When CuCoAl (Pmmm) is calculated with DFT-r2SCAN, the theoretical energy band gap is 0.00 eV.
When Al2PAs (Pm) is calculated with DFT-PBE (remark: without LO-TO splitting), the highest phonon wavenumber at q = 0 (without LO–TO splitting) is 420 cm-1.
We ran PET-OMAD-S (machine-learned potential) on orthorhombic ordered ZnS$_{0.2}$Se$_{0.6}$Te$_{0.2}$ (Imm2) (-1.5% biaxial strain in the (001) plane) and found that its E$_{strain}$ is 2.550 meV per atom and its average in-plane stress (tensile positive) is -1.202 GPa.
We ran B3LYP on 4H diamond (C) (P63/mmc) and found that its theoretical energy band gap is 6.37 eV. Experiment gives C (diamond, Fd-3m) a band gap of 5.5 eV.
When Ba3CaCr4O12 (P1) is calculated with DFT-r2SCAN, the maximum atom-resolved spin moment is 2.090 μ_B.
We ran EAM (force field) on rhombohedral Al$_{2}$CuCo (R3m) (remark: doubtful: it relaxed to a cell whose proportions differ from the given one's by over 8%) and found that its elastic stiffness c44 is 34.28 GPa, its Hill-averaged Poisson ratio is 0.325, its v$_{L}$ (polycrystal) is 5.069 km/s, its v$_{t}$ (polycrystal) is 2.580 km/s and its θ$_{D}$ from elastic constants is 357.0 K.
When Pt is calculated with DFT-PBE, the bulk modulus B is 253 GPa. As measured, it has a bulk modulus of 282.7 GPa (298 K).
When cubic ordered Al$_{0.25}$Ga$_{0.75}$P (P$\bar{4}$3m) (+2.4% biaxial strain in the (001) plane) is calculated with DFT-PBEsol, the theoretical energy band gap is 1.13 eV.
We ran DFT-r2SCAN on cubic BN (F$\bar{4}$3m) (remark: without LO-TO splitting) and found that its highest phonon wavenumber at q = 0 (without LO–TO splitting) is 1043 cm-1. When it is measured, the highest zone-centre phonon is 1055 cm⁻¹ (zinc blende, UV Raman).
When tetragonal Hf$_{2}$Ge (I4/mcm) (+3% biaxial strain in the (100) plane) is calculated with DFT-PBE, the near-Fermi-level density of states (DOS, window half-width ≈ 0.2 eV) is 0.452 states/eV per atom, the E$_{strain}$ is 28.25 meV per atom and the average in-plane stress (tensile positive) is 7.145 GPa.
When monoclinic Sn$_{2}$Ag$_{2}$Ni$_{3}$Pd (Pm) is calculated with SevenNet-0 (machine-learned potential), the G$_{VRH}$ is 20.43 GPa, the Young's modulus E in the Hill approximation is 58.03 GPa, the Hill-averaged Poisson ratio is 0.420, the v$_{L}$ (polycrystal) is 3.893 km/s, the v$_{t}$ (polycrystal) is 1.444 km/s and the θ$_{D}$ from elastic constants is 195.4 K.
We ran DFT-PBEsol on cubic MnLiCs$_{2}$F$_{6}$ (Fm$\bar{3}$m) and found that its crystal density is 4.799 g cm⁻³, its mean nearest-neighbour (NN) spacing is 2.202 angstrom, its a-axis lattice constant is 8.487 angstrom and its average Cs-site bond length (12 nearest neighbors) is 3.005 angstrom.